DFT results

Within PET-MAD-S 1.6 (machine-learned potential), Cd12S10TeSe (space group P1) is found to have a transverse speed of sound in a polycrystal of 1.769 km/s and an elastic Debye temperature of 199.7 K.
A sheet of In2SeS (space group P-3m1) (3 monolayers) was studied in PBE+D3(BJ), where its cleavage energy equals 0.3 J/m2.
CaMg7O2F12 (space group Pm) was studied in DFT (PBEsol), where its electron effective mass equals 0.48 m_e.
The (010) surface of Ga2Al2P3As (space group Cm) (9.8 Å film) was studied in DFT (LDA), where its electron affinity equals 4.7 eV.
Zr2GeSiO8 (space group Cmm2) was studied in DFT (r2SCAN), where its calculated widest gap near the Fermi level equals 3.021 eV and its calculated gap between filled and empty levels equals 3.021 eV.
The (0 0 1) surface plane of LiScO2 (space group P41212) (4.9-Å-thick slab) was studied in rSCAN, where its ionization potential equals 5.1 eV.
Within PET-OMat-S (machine-learned potential), InAl4P3As2 (space group R3m) is found to have a lowest optical phonon at the zone centre (negative if imaginary) of 47.56 cm⁻¹.
Within DFT (PBEsol), a (001) film of NiSi (ca. 8 Å thick, outermost silicon exchanged for germanium) is found to have a density of states within about 0.2 eV of the Fermi level of 0.396 states/eV per atom.
The (0 1 0) surface plane of gamma-Y2Si2O7 (10.8-Å-thick slab) was studied in DFT (PBEsol), where its ionization potential equals 6.5 eV.
wurtzite InSb was studied in MACE-MPA-0 (machine-learned potential), where its volume equals 36 Å³/atom. In the lab, InSb (F-43m) shows a volume of 34.12 Å³/atom (diffraction).
Within DFT (PBE), an Y atom occupying a Ba lattice site in KBa4Sb3O (space group Fmmm) (1 in every 16 substituted) (remark: doubtful) is found to have a substitution energy of 0.3 eV.
A Te atom occupying a Br lattice site in Cs2SnBr2I4 (space group I4/mmm) (1 in every 8 substituted) was studied in DFT (LDA) (remark: doubtful: the moment doesn't fit the electron count, so bands are partly filled on this k-mesh), where its calculated gap between filled and empty levels equals 0.000 eV.
A sheet of In4TeSeS2 (space group Pm) (1-layer-thick film) was studied in r²SCAN+D3(BJ) (remark: doubtful), where its ionization potential equals 6.0 eV.
A Bi atom occupying a Sr lattice site in SrGaGeH (space group P3m1) (1 in every 9 substituted) was studied in PBEsol+D3 (remark: doubtful: it includes the strain energy of another functional's geometry), where its substitution energy equals 4.1 eV.
Within SevenNet-l3i5 (machine-learned potential), Fe2CoNi (space group I4/mmm) is found to have a formation energy of -0.1 eV/atom.
Within DFT (PBE), Zr substituting for Ta in TaP (space group P-6m2) (under -1.2% of biaxial strain in the (0001) plane, 1 in 18) is found to have a lattice constant a of 3.281 Å, a lattice constant c of 3.382 Å, a mean distance from the doped site to its 6 nearest neighbours of 2.579 Å and a change in volume per atom of 0.463 %.